r2SCAN+rVV10 gives MgB₁₂ (Fm3̄m, no. 225) an atomic volume of 7.8 A^3/atom.
r²SCAN predicts that SrRu2Ge2 (I4/mmm) has an atomic volume of 19.3 A^3/atom.
r²SCAN gives Nb₄C₂P (Cmcm, no. 63) an atomic volume of 13.4 A^3/atom.
r²SCAN predicts that MgCa₃Ge₂O₈ (P2₁/c, no. 14) has an atomic volume of 12.6 A^3/atom.
r2SCAN+rVV10 predicts that BiLiS₂ (R3̄m, no. 166) has an atomic volume of 21.2 A^3/atom.
r²SCAN predicts that Ir₁₇MoMg₃₆ (P4/mmm, no. 123) has an atomic volume of 16.7 A^3/atom.
r²SCAN gives Al₃₁Li (Pm3̄m, no. 221) an atomic volume of 16.1 A^3/atom.
r2SCAN+rVV10 gives Au₂PdTe₆ (P3̄1m, no. 162) an atomic volume of 25.4 A^3/atom.
r²SCAN predicts that ZrHf₇Mg₁₆O₃₂ (C2/m, no. 12) has an atomic volume of 12.8 A^3/atom.
r2SCAN+rVV10 gives BaPb(BO3)2 (R-3) an atomic volume of 13.6 A^3/atom.
r²SCAN predicts that TiZr₁₅Si₁₆ (Cm, no. 8) has an atomic volume of 17.5 A^3/atom.
r²SCAN predicts that Ti₄C₃N (Pm3̄m, no. 221) has an atomic volume of 9.9 A^3/atom.
r2SCAN+rVV10 gives ZrP₂ (Pnma, no. 62) an atomic volume of 16.7 A^3/atom. As measured, it has a volume of 16.69 Å³/atom (diffraction).
r²SCAN predicts that Cu₃Tm₃Sb₄ (I4̄3d, no. 220) has an atomic volume of 21.3 A^3/atom.
r²SCAN predicts that Al₅Pd₆ (Immm, no. 71) has an atomic volume of 14.8 A^3/atom.
r2SCAN+rVV10 gives AlCdSbTe (R3m, no. 160) an atomic volume of 32.5 A^3/atom.